First-principles data

Within DFT (PBE), rhombohedral LiNaNbO₆Ta in R3, No. 146 (-1.5% biaxial strain in the (11-20) plane) is found to have an atomic volume of 12 Å³/atom.
orthorhombic Ge₂TiZr in Pmmn, No. 59 was studied in PET-OMat-S (machine-learned potential), where its highest Γ-point phonon frequency of the simulation cell equals 286.7 cm^-1.
Within PET-OMAD-S+D3(BJ) (machine-learned potential), tetragonal HfSb₂SrTe₂ in P4mm, No. 99 (-1.5% biaxial strain in the (100) plane) (remark: without LO-TO splitting) is found to have a highest-frequency Γ mode without LO–TO splitting of 172 cm^-1.
orthorhombic GeO₈Zr₃ in Immm, No. 71 was studied in rigid-ion Morse (force field), where its B0 equals 260 GPa.
Within PBE+D3(BJ), WMoS3Se in Cm is found to have a length of lattice vector a of 25.13 Å, a lattice parameter b of 3.182 Å, a unit-cell parameter c of 5.513 Å, a D_calc of 7.025 g/cm^3, a mean nearest-neighbour (NN) spacing of 2.423 Å and a conventional-cell β of 102.7 °.
Within PW91, hexagonal CSTl₂V in P-6m2, No. 187 (spins ferromagnetic) (remark: doubtful) is found to have a magnetization M of 0.2 μB per atom.
Within r2SCAN meta-GGA, SrAlP in P4/nmm is found to have a theoretical E_gap of 0.0 eV.
Within DFT (PBE), tetragonal Fe₄Mn in I4/mmm, No. 139 (+2% biaxial strain in the (001) plane, other dimensions held) (remark: doubtful) is found to have a magnetization M of 1.4 μB per atom.
Within rev-vdW-DF2, trigonal SSeTi in P3m1, No. 156 is found to have an atomic volume of 20 Å³/atom.
Within Stillinger-Weber (force field), wurtzite CdTe in P6₃mc, No. 186 (+1% biaxial strain in the (0001) plane) is found to have an E_strained − E_unstrained of 1.203 meV/atom and an average in-plane stress (tensile positive) of 0.558 GPa.
Within DFT (PBEsol), rhombohedral B₃N₅Sb₂ in R3m, No. 160 (+1% uniaxial strain along [0001]) is found to have a length of lattice vector a of 2.837 Å, a unit-cell parameter c of 41.03 Å, a D_calc of 6.027 g/cm^3, a mean nearest-neighbour (NN) spacing of 1.726 Å, a shortest B–neighbor distance in the first coordination shell of 1.504 Å and a longest center-to-vertex distance in the B coordination polyhedron of 1.716 Å.
Within DFT (PBE), trigonal CoPd in P-3m1, No. 164 is found to have a magnetization M of 1.1 μB per atom. As measured, CoPd (alloy, Fm-3m) has a saturation moment per atom of 1.165 μB (magnetic induction).
Within r²SCAN+rVV10+SOC, rhombohedral F₂I₂LiY in R3m, No. 160 is found to have a me* of 2.66 m0.
Within DFT (PBE), trigonal PbSi₂ in P3m1, No. 156 is found to have a DOS within ~0.2 eV of EF of 0.096 states/eV per atom.
Within DFT (PBEsol), tetragonal Al₄CoNiPt₂ in I4mm, No. 107 (+2% biaxial strain in the (001) plane, other dimensions held) is found to have a DOS within ~0.2 eV of EF of 0.415 states/eV per atom, a spin polarization around the Fermi energy of 4.03 %, a largest atomic spin magnetic moment of 0.706 μ_B and an average in-plane stress (tensile positive) of 6.745 GPa.
Within DFT (PBE), trigonal Al₃Ga₂N₆Sc in P3m1, No. 156 (remark: without LO-TO splitting) is found to have a highest-frequency Γ mode without LO–TO splitting of 790 cm^-1.
HfTi2CN2 in P-3m1 was studied in PET-OMat-S (machine-learned potential), where its atomic volume equals 11 Å³/atom.
tetragonal SeTeZn₂ in P-4m2, No. 115 was studied in DFT (PBEsol), where its atomic volume equals 25 Å³/atom.
monoclinic F₆FeKNi in C2/c, No. 15 was studied in PBE+U, where its atomic volume equals 16 Å³/atom.
Within DFT (PBEsol), tetragonal AsFe₄Sb in P4mm, No. 99 is found to have a length of lattice vector a of 3.732 Å, a unit-cell parameter c of 5.858 Å, a D_calc of 8.549 g/cm^3, a mean nearest-neighbour (NN) spacing of 2.450 Å, a shortest Fe–neighbor distance in the first coordination shell of 2.413 Å and a longest center-to-vertex distance in the Fe coordination polyhedron of 2.640 Å.
orthorhombic Al₂As₆In₅N in Imm2, No. 44 was studied in PET-OMAD-S+D3(BJ) (machine-learned potential), where its VRH shear modulus G equals 29.24 GPa, its aggregate Young's modulus Y (VRH) equals 77.01 GPa, its Poisson's ratio (Hill) equals 0.317, its Vickers hardness (empirical model) equals 4.415 GPa, its polycrystalline longitudinal sound velocity equals 4.477 km s⁻¹ and its transverse wave speed cT in a polycrystalline solid equals 2.318 km s⁻¹.
Within DFT (PBE), wurtzite AlN (-3% biaxial strain in the (11-20) plane) (remark: without LO-TO splitting) is found to have a highest-frequency Γ mode without LO–TO splitting of 741 cm^-1. Experimentally, AlN (F-43m) has a highest zone-centre phonon of 646 cm⁻¹ (film, infrared spectroscopic ellipsometry).
Within DFT-LDA, Na3BiSe3 in P213 (remark: doubtful: it includes the strain energy of another functional's geometry) is found to have an E_f of -0.8 eV atom⁻¹.
Within GW (G0W0 from PBEsol), trigonal Li₃Na₃Sb₂ in P3m1, No. 156 is found to have a theoretical E_gap of 1.5 eV.